DFT results

PBEsol predicts that S substituting for I in AgI (space group I4/mmm) (under -0.8% of biaxial strain in the (001) plane, 1 in 16) has a ΔE_sub of 1.07 eV. HSE06 gives the lithium tetraselenophosphate (100) surface (space group I-42m, no. 121) (11.9 Å film) a calculated minimum direct band gap of 2.353 eV. PBEsol gives the D0c Pt3Al (101) surface (6.7 Å film) a density of states N(E) averaged over approximately EF ± 0.2 eV of 0.761 states/eV per atom. PBE gives MgAl2 (space group Cmcm, no. 63) a lattice parameter a of 4.158 Å, a cell parameter along the b axis of 12.55 Å and a cell parameter along the c axis of 4.223 Å. PBE+D3(BJ) gives a Si atom occupying a Ga lattice site (site 3 of 4) in Ga4TeSe2S (space group P3m1, no. 156) (1 in 16) a lattice parameter a of 3.823 Å, a cell parameter along the c axis of 15.94 Å, an avg. dopant–NN distance (4 neighbors) of 2.400 Å and a change in average atomic volume of -0.751 %. PBE predicts that a neutral Au-site vacancy (6-fold site) in Au2S3I (space group R-3m, no. 166) (24-atom cell, from the pure elements) (remark: doubtful: it includes the strain energy of another functional's geometry) has a defect formation enthalpy ΔHf of 0.10 eV. BLYP gives a neutral Si-site vacancy (next to 3 Mo, 5 Si, 1 Ta and 1 W) in TaWMoSi6 (space group Fmm2, no. 42) (27-atom cell, from the pure elements) (remark: doubtful: it includes the strain energy of another functional's geometry) a defect formation enthalpy ΔHf of 1.27 eV. MACE-MPA-0 (machine-learned potential) gives the Heusler MnCo2Si (110) surface (7.8 Å film) a surface energy γ of 1.96 J m-2. PBE predicts that rock-salt KCl (space group Fm-3m) has an atomic volume of 32.0 Å³ per atom. Measurements on it find a volume of 31.08 Å³/atom (298 K, diffraction). PBE predicts that a (100) film of InBi (about 10 Å thick, with Sb for the outermost Bi) has a work function Φ of 4.03 eV. rSCAN predicts that the Ga2AlP2As (11-20) surface (space group P3m1, no. 156) (3.9 Å film) (remark: doubtful: it includes the strain energy of another functional's geometry) has a surface energy γ of 0.68 J m-2. PET-MAD-S 1.6+D3(BJ) (machine-learned potential) predicts that TiSiC2 (space group R3m, no. 160) has an elastic stiffness constant C44 of 66.14 GPa and a ν (Hill average) of 0.272. vdW-DF gives a neutral Te vacancy in ZrSeTe (space group P3m1) (27-atom cell, from the pure elements) (remark: doubtful: it includes the strain energy of another functional's geometry) a defect formation enthalpy ΔHf of 2.02 eV. PBE gives the gallium antimonide-I (110) surface (17.6 Å film) a surface energy γ of 0.45 J m-2. r2SCAN gives a (100) film of MnFeB2 (about 7 Å thick (on the ordered crystal's own axes), with V for the outermost Fe) a net magnetic moment μ of 0.98 μB/atom. r2SCAN predicts that a Ga atom occupying a Sb lattice site in geversite (platinum diantimonide) (1 in 32) has a ΔE_sub of 0.74 eV. optB86b-vdW gives a thin (111)-oriented layer of argentous oxide (about 8 Å thick) an IP of 5.22 eV. PBE predicts that the Ag2ZnSiSe4 (100) surface (space group I-4, no. 82) (6.0 Å film) has an IP of 5.63 eV. PBEsol gives a Na atom occupying a Ba lattice site (site 1 of 3) in Ba5SrO6 (space group C2/m, no. 12) (1 in 10) (remark: doubtful: the moment doesn't fit the electron count, so bands are partly filled on this k-mesh) a M_tot per cell of 0.790 Bohr magnetons and a largest local magnetic moment (spin contribution) of 0.107 Bohr magnetons. SevenNet-0 (machine-learned potential) predicts that Cu3In2AlO6 (space group C2/m, no. 12) has an atomic volume of 12.8 Å³ per atom. HSE06@PBE predicts that the SC16 aluminum arsenide (001) surface (3.5 Å film) has a calculated band gap Eg of 2.63 eV. Experiment gives bulk AlAs (cubic, F-43m) a band gap of 2.16 eV (indirect). r2SCAN predicts that a sheet of tetradymite-type Bi2SeTe2 (space group R-3m) (1 layer) has an IP of 5.63 eV. r2SCAN+rVV10 gives the (11-20) surface of HCdOCl (space group P63mc) (9.1 Å film) (remark: doubtful: it includes the strain energy of another functional's geometry) a surface energy γ of 0.61 J m-2. PBE gives the zirconium orthosilicate (110) surface (space group F-43m, no. 216) (8.8 Å film) a CBM depth below vacuum of 4.95 eV.